{"compound": "3C-SiC", "space_group": "F-43m", "system": "+0.75% shear strain between [110] and [001]", "measured": "unstrained SiC (3C (zinc blende), F-43m): highest zone-centre phonon = 797.5 cm⁻¹ (292 K, FTIR reflectance)", "method": "r2SCAN+D4", "remark": "without LO-TO splitting", "top optical phonon [cm-1]": 808}
{"compound": "h-boron nitride", "space_group": "P6_3/mmc", "method": "LDA", "lowest optical phonon at the zone centre (negative if imaginary) [cm⁻¹]": 40.50}
{"compound": "SnRhTi", "space_group": "P6_3/mmc", "method": "HSE06", "density of states within about 0.2 eV of the Fermi level [states/eV per atom]": 0.424}
{"compound": "Ni2ZrMg", "space_group": "Fm-3m", "system": "+0.75% shear strain between [001] and [110]", "method": "HSE06", "density of states within about 0.2 eV of the Fermi level [states/eV per atom]": 0.534, "mean Fermi velocity [10⁵ m/s]": 6.219, "energy relative to the unstrained cell [meV/atom]": 0.139, "shear stress [GPa]": 0.424}
{"compound": "hexagonal close-packed iridium", "system": "+1.2% biaxial strain in the (11-20) plane", "measured": "unstrained Ir (Fm-3m): volume = 14.15 Å³/atom (diffraction)", "method": "r²SCAN", "volume [Å³/atom]": 14}
{"compound": "ZnAg2SiSe3S", "space_group": "Pmn2_1", "method": "GGA-PBEsol", "bulk modulus [GPa]": 62}
{"compound": "V2MoRh", "space_group": "P4/mmm", "method": "HSE12s", "volume [Å³/atom]": 14}
{"compound": "Ni5Co", "space_group": "Cmmm", "system": "on the lattice of CoCu5", "method": "LDA", "net moment [μB/atom]": 0.8}
{"compound": "HfNbGe2", "space_group": "R-3m", "method": "r²SCAN", "remark": "doubtful: two programs disagree under PBEsol", "resistivity times mean free path, ρλ (along c) [10⁻¹⁶ Ω m²]": 17.54}
{"compound": "RhCdF6", "space_group": "R-3", "method": "PBEsol+SOC", "theoretical band gap [eV]": 0.0}
{"compound": "HfAuCu4", "space_group": "F-43m", "system": "+2% biaxial strain in the (001) plane, other dimensions held", "method": "r²SCAN", "remark": "without LO-TO splitting", "top optical phonon [cm-1]": 312}
{"compound": "CdAu3Y4", "space_group": "P4/mmm", "system": "on the lattice of Y4Au3Zn", "method": "r²SCAN", "theoretical band gap [eV]": 0.0}
{"compound": "Mg2GeO4", "space_group": "Fd-3m", "system": "+1.5% uniaxial strain along [001]", "measured": "unstrained Mg2GeO4 (Fd-3m): highest zone-centre phonon = 777 cm⁻¹ (powder, Raman)", "method": "vdW-DF2", "remark": "without LO-TO splitting", "top optical phonon [cm-1]": 673}
{"compound": "Ga2AlN3", "space_group": "P3m1", "system": "+3% uniaxial strain along [0001], other dimensions held", "method": "PET-MAD-S 1.6 (machine-learned potential)", "energy relative to the unstrained cell [meV/atom]": 12.55, "uniaxial stress, positive in tension [GPa]": 11.93}
{"compound": "CaMgTe2", "space_group": "P-4m2", "method": "r²SCAN", "mean lattice thermal conductivity at 300 K [W/(m K)]": 4.175, "lattice thermal conductivity across the c axis at 300 K [W/(m K)]": 4.957, "lattice thermal conductivity along the c axis at 300 K [W/(m K)]": 2.611, "mean lattice thermal conductivity at 300 K with a single isotope of each element [W/(m K)]": 4.268}
{"compound": "Ta2VFe2Co", "space_group": "C2/m", "method": "PBEsol+DMFT", "largest lasting moment of a d shell in the paramagnet [μB]": 0.531, "largest instantaneous moment of a d shell [μB]": 1.880, "mass enhancement of the quasiparticles": 1.419}